Calculations on ordered In0.5Al0.5P (P-4m2, tetragonal) (+1% uniaxial strain along [001]) with revPBE+D3(BJ) yield a cell volume per atom of 22 Å³/atom. With PBE0, we obtain for BaHfGe2O7 (Imma, orthorhombic) a calculated band-gap energy of 4.7 eV. With HSE06@PBE, we obtain for ordered AlSe0.5S0.5 (P-3m1, trigonal) a calculated smallest direct gap of 3.134 eV. Calculations on Re2S3Se (P3m1) with optB88-vdW yield an average DOS within approximately ±0.2 eV of the Fermi level of 0.943 states/eV per atom. Calculations on PbSnSeTe (P4/mmm, tetragonal) with GGA-PBE yield a lattice parameter along the a axis of 4.482 Å, a c-axis lattice parameter of 6.303 Å, a calculated density of 6.984 g/cc, an average nearest-neighbour interatomic distance of 3.151 Å, a smallest first-neighbour distance of tellurium of 3.151 Å and a longest Te bond length in the first coordination shell of 3.169 Å. With EAM (force field), we obtain for alpha-iron (started as bcc) a modulus of rigidity (Hill average) of 80.08 GPa, a Young's modulus (Voigt–Reuss–Hill average) of 209.0 GPa, an elastic constant C11 of 241.2 GPa, an elastic constant C12 of 147.2 GPa and an elastic constant C44 of 114.4 GPa. When it is measured, the shear modulus is 84 GPa (α, bcc), the Young's modulus is 207 GPa (annealed), the C11 is 226 GPa (α, 298 K), the C12 is 135.4 GPa (single crystal, 300 K) and the C44 is 116 GPa (bcc, 250 K). Calculations on CsCl-type NbRu with GGA-PBEsol yield an average DOS within approximately ±0.2 eV of the Fermi level of 1.605 states/eV per atom and an average Fermi velocity of 3.169 10⁵ m/s. Calculations on barium iron niobate (P4/mmm, tetragonal) (+1.6% biaxial strain in the (110) plane, other dimensions held) with CHGNet 0.3.0 (machine-learned potential) yield a strain energy of 6.082 meV/atom and a mean in-plane stress (negative in compression) of 4.350 GPa. Calculations on FeCo2Ni (R-3m, rhombohedral) with GGA-PBE yield a formation energy of 0.0 eV atom⁻¹. With HSE06 hybrid DFT, we obtain for B2PSb (R3m) a calculated band-gap energy of 1.0 eV. Calculations on tungsten triselenide (Pm-3m, cubic) with DFT-LDA yield an average DOS within approximately ±0.2 eV of the Fermi level of 0.691 states/eV per atom and an average Fermi velocity of 6.012 10⁵ m/s. Calculations on ordered SnS0.6Se1.4 (Cm, monoclinic) (+2.4% shear strain between [010] and [100]) with PBE+D3(BJ) yield a strain energy of 1.467 meV/atom and a shearing stress of 0.796 GPa. Calculations on a 2D sheet of LaOBiS2 (-0.8% biaxial strain in its plane) with HSE06@PBE yield a calculated band-gap energy of 1.3 eV. With GGA-PBEsol, we obtain for Pt3Zn3Al2 (R3m, rhombohedral) an average DOS within approximately ±0.2 eV of the Fermi level of 0.291 states/eV per atom. Calculations on CaEuAl8 (Cmmm, orthorhombic) with r2SCAN meta-GGA yield a highest spin magnetic moment among all atomic sites of 6.514 μB. Calculations on ordered Ge0.25Si0.75O2 (C2, monoclinic) with GGA-PBEsol yield a cell volume per atom of 15 Å³/atom.